1. Sc5GeAs2 [Pnma, no. 62], spin-unpolarized: r²SCAN+rVV10 V/N 19.9 Å3/atom
2. Fe6GaAl5 [C2/m, no. 12]: r2SCAN magnetic moment 0.00 μ_B/atom
3. TbH2Br [R-3m, no. 166]: rev-vdW-DF2 volumetric mass density 6.36 g/cc, energy relative to competing phases -18 meV/atom
4. MgAs2 [C2/m, no. 12]: r²SCAN+rVV10 enthalpy of formation -0.11 eV atom⁻¹
5. Sc4Ni3Rh [Pmmm, no. 47]: r2SCAN V/N 15.9 Å3/atom
6. In3Te2Se2 [R-3m, no. 166]: PBEsol V/N 27.4 Å3/atom
7. Cu2HgSnS4 [I-42m]: r2SCAN enthalpy of formation -0.39 eV atom⁻¹
8. defect chalcopyrite ZnGa2Se4: r²SCAN+rVV10 volumetric mass density 5.20 g/cc, energy relative to competing phases -28 meV/atom, energy of cohesion 3.40 eV atom⁻¹; vs lab value: density 5.21 g/cm³ (defect chalcopyrite, structure uncertain)
9. Mg2ZnSe2S [Cmc21, no. 36]: r2SCAN shear elastic modulus 21 GPa, E-modulus 57 GPa
10. CaMg2Au [Cmcm, no. 63]: r2SCAN V/N 23.9 Å3/atom
11. MgIr2Al [Fm-3m, no. 225]: r2SCAN enthalpy of formation -0.76 eV atom⁻¹
12. Y2GaTe [Cmcm, no. 63]: r²SCAN+rVV10 enthalpy of formation -1.21 eV atom⁻¹
13. AgCuS [Pnma, no. 62]: r2SCAN volumetric mass density 6.33 g/cc, energy relative to competing phases 17 meV/atom, energy of cohesion 3.42 eV atom⁻¹; vs lab value: AgCuS (stromeyerite, Cmcm): density 6.26 g/cm³ (from X-ray cell)
14. CaGa [Cmcm, no. 63]: r2SCAN enthalpy of formation -0.54 eV atom⁻¹
15. HfGe15Te8Se8 [P1]: r2SCAN magnetic moment 0.00 μ_B/atom
16. In7AlSb8 [F-43m, no. 216], (110)-oriented surface: RPBE (remark: relaxed again to a volume 9% larger than its try's) RPBE-calculated oxygen adsorption energy ΔE_O* -0.15 eV, CO adsorption energy (RPBE) -0.42 eV, RPBE adsorption energy difference ΔE_O − ΔE_CO 0.26 eV
17. Zr7SnO16 [P1, no. 1]: HSE06 calculated band gap with SOC 5.37 eV
18. Ge2N3H [Cmc21, no. 36]: r2SCAN volumetric mass density 4.51 g/cc, energy relative to competing phases -8 meV/atom, energy of cohesion 4.29 eV atom⁻¹
19. Y7Cu16NbO32 [C2, no. 5]: r²SCAN+U volumetric mass density 6.20 g/cc, energy relative to competing phases 29 meV/atom
20. bixbyite-type Fe2O3: r2SCAN bulk modulus B_0 199 GPa; vs lab value: Fe2O3 (corundum type (alpha), R-3c): bulk modulus 202.7 GPa (ceramic, ultrasonic)
21. Mn16O3TeF24 [I222, no. 23]: r²SCAN+U enthalpy of formation -2.67 eV atom⁻¹
22. Mn16TeO31 [Cm, no. 8]: r²SCAN+U V/N 10.0 Å3/atom
23. Zn2NCl [Pna21, no. 33], start: r²SCAN: G0W0@r²SCAN smallest direct quasiparticle gap from G0W0 on top of r2SCAN 4.03 eV, energy difference between the lowest direct and fundamental quasiparticle gaps (G₀W₀, r²SCAN starting point) 0.03 eV; vs lab value: band gap 3.21 eV
24. Cs3(SeH)Se [P21/c, no. 14]: derived from HSE06, and from the study of self-trapping (r²SCAN+rVV10, with the carrier's self-interaction removed), with any spin-orbit correction calculated energy gap, corrected for any spin-orbit coupling, minus the depth of the self-trapped hole (STH) state measured from the VBM 1.60 eV
25. RhMo7(P2O7)8 [P-1]: r²SCAN+U shear elastic modulus 48 GPa, E-modulus 116 GPa
26. AgIn8As7S32 [P1, no. 1]: r²SCAN+rVV10 V/N 25.2 Å3/atom
27. NiNb2O6 [C2/c, no. 15], (110)-oriented surface: r²SCAN+U+rVV10 surface energy σ 0.63 J/m²
28. δ′-NbN [P63/mmc], (10-11) surface: r2SCAN surface energy σ 2.40 J/m²
29. HfW2O8 [C2/c]: HSE06 n-type Fermi surface complexity factor N_v*K* from HSE06 1, effective mass m* of electrons along the axis of smallest mass from the HSE06 hybrid functional 0.99 m_e, maximum eigenvalue of the electron effective mass tensor at the HSE06 level 2.41 m_e, minimum same-k energy spacing from the lowest conduction band to the next near the conduction band minimum in HSE06 0.19 eV, assured electron complexity factor (HSE06) 1, assured m*_DOS,e (HSE06) 1.58 m_e
30. Nb5Mo5Si6 [Cm, no. 8]: r2SCAN enthalpy of formation -0.52 eV atom⁻¹
31. Zr5O2N5 [C2/m, no. 12]: r2SCAN V/N 12.0 Å3/atom
32. Sc4In2O9 [P-3c1, no. 165], point defect B_i: r2SCAN (remark: may include the filling of a band, with the framework broken) interstitial boron binding energy -4.04 eV